YbPdGe (Imm2): theory against experiment

Band gap. Calculations give 0.00 eV with HSE06 and 0.00 eV with r2SCAN. In the lab it is 0 eV (a metal, no gap).